Simulation summary

θ-Al2O3 in C2/m (+4.5% axial strain in the [010] direction) was studied in GGA-PBE (remark: doubtful), where its hole mass (harmonic mean over directions) equals 5.715 m_e.

Li2SiO3 in Cmc2_1 was studied in GW (G0W0@PBE), where its calculated smallest direct gap equals 8.531 eV.

Ge6O in P-31c was studied in GGA-PBE, where its density of states within about 0.4 eV of the Fermi level equals 0.416 states/eV per atom.

Ga3In5Te8 in C2 was studied in LDA (remark: doubtful: the cell may not be fully relaxed), where its calculated band gap equals 0.2 eV.

Zr3Sn3N8 in P-6 was studied in GGA-PBE (remark: doubtful), where its static dielectric constant equals 13.

Within GGA-PBE, Fe4Sc3Si4 in Immm is found to have a magnetic moment of 0.0 μB/atom.

Within LDA, In2Cu in Fm-3m (at 20 GPa, started as I4/mmm) is found to have a density of states within about 0.2 eV of the Fermi level of 0.268 states/eV per atom and a mean Fermi velocity of 13.43 10⁵ m/s.

Within r²SCAN, calcite-type FeBO3 is found to have a largest spin moment on one atom of 4.140 μB. In the lab, it shows an ordered moment of 4.7 μB (for Fe, at 77 K).

Within GGA-PBE, AlSc3N4 in Pm (-2% (010) biaxial strain) is found to have a lattice constant a of 4.434 Å, a lattice constant b of 3.666 Å, a lattice constant c of 6.196 Å, a density of 3.593 g/cm³, a mean distance to the nearest neighbour of 2.050 Å and a shortest distance from Sc to its first shell of neighbours of 2.054 Å.

Ti4CoNi3Si4 in Pm was studied in LDA, where its density of states within about 0.4 eV of the Fermi level equals 0.589 states/eV per atom.

Within PBEsol+U, CdZn2Mg3Se6 in P31m (remark: without LO-TO splitting) is found to have a highest zone-center phonon of 289 cm-1.

AlAs (-0.75% axial strain in the [111] direction) was studied in GGA-PBE, where its calculated band gap equals 1.4 eV. Measurements on unstrained AlAs (F-43m) find a band gap of 2.23 eV (4 K).